Calculated properties

* Ta2VRh in P4/mmm, No. 123: r2SCAN meta-GGA lowest optical phonon at the zone centre (negative if imaginary) 101.5 cm⁻¹
* rutile germania, -1% biaxial strain in the (110) plane: DFT-LDA theoretical band gap 1.53 eV; vs experiment: unstrained GeO2 (rutile, P42/mnm): band gap 4.68 eV
* MgCdSeS in P1, No. 1: DFT (PBEsol) shear modulus (Hill average) 15.51 GPa, Young's modulus (Hill average) 42.29 GPa, highest zone-centre vibration of the computed cell 351.3 cm⁻¹, energy of mixing from MgCdS2 and MgCdSe2 in the P1 structure -3.453 meV/atom, Poisson's ratio (Hill average) 0.363, longitudinal speed of sound in a polycrystal 4.150 km/s
* MgPt2Al in I4/mmm, No. 139: vdW-DF3-opt1 density of states within about 0.2 eV of the Fermi level 0.269 states/eV per atom, mean Fermi velocity 9.066 10⁵ m/s
* Cu3In in I4/mmm, No. 139: HSE06 hybrid DFT density of states within about 0.2 eV of the Fermi level 0.225 states/eV per atom, mean Fermi velocity 15.16 10⁵ m/s
* Cs5H3F2 in C2/m, No. 12, -2.4% biaxial strain in the (001) plane: HSE06 hybrid DFT theoretical smallest direct gap 3.883 eV
* TaGa2Al3 in P-4m2, No. 115, on the lattice of HfGa2Al3: r2SCAN meta-GGA density of states within about 0.2 eV of the Fermi level 0.401 states/eV per atom
* AlInGa2As3Sb in Amm2: PET-OMat-S+D3(BJ) (machine-learned potential) longitudinal speed of sound in a polycrystal 4.402 km/s, transverse speed of sound in a polycrystal 2.459 km/s, elastic Debye temperature 276.1 K
* Heusler NbCo2Al in Fm-3m, +1.6% biaxial strain in the (001) plane: r2SCAN meta-GGA theoretical band gap 0.00 eV
* KRbAgRhF6 in F-43m, No. 216: PET-MAD-S 1.6 (machine-learned potential) energy of formation -2.26 eV/atom
* Hf2TiCN2 in Imm2: SevenNet-l3i5 (machine-learned potential) energy of formation -1.53 eV/atom
* RbCrSe2 in R3m, No. 160: revTPSS largest spin moment on one atom 3.086 μB
* Al4BAs3Bi2 in R3m: PET-OMat-S (machine-learned potential) volume 25.2 Å³/atom
* RhAl3S6 in R-3, No. 148: DD-RSH-CAM theoretical band gap 2.03 eV
* Cr3N2 in R-3m, No. 166, -2.4% uniaxial strain along [1-100]: SCAN+rVV10 density of states within about 0.2 eV of the Fermi level 0.691 states/eV per atom, energy relative to the unstrained cell 7.612 meV/atom, uniaxial stress, positive in tension -11.99 GPa
* In2O3 (indium(III) oxide) in P63/mmc, No. 194: BLYP theoretical band gap 0.32 eV; vs experiment: In2O3 (Ia-3): optical gap 3.7 eV (roughly, the onset of strong absorption, above a weak onset, at an unstated temperature)